- PdGa5 (I4/mcm, No. 140): r2SCAN+rVV10 volume 16.9 Å³ per atom [measured: volume 17.33 Å³/atom (diffraction)]
- Ni3Sb (I4/mmm, No. 139): r²SCAN volume 12.6 Å³ per atom [measured: Ni3Sb (Pmmn): volume 13.02 Å³/atom (diffraction)]
- Ti2AsN (P63/mmc): r²SCAN volume 12.8 Å³ per atom
- Sb2Te (C2/c, No. 15): r2SCAN+D4 volume 31.9 Å³ per atom
- GeSi9 (I-4m2, No. 119): HSE volume 20.4 Å³ per atom
- GdTa3H8 (Pm-3m): r²SCAN volume 8.5 Å³ per atom
- C15 LuRh2 (Fd-3m, No. 227): r2SCAN+rVV10 volume 16.8 Å³ per atom [measured: volume 16.99 Å³/atom (diffraction)]
- AgBi(IO3)4 (Cc, No. 9): rev-vdW-DF2 volume 15.6 Å³ per atom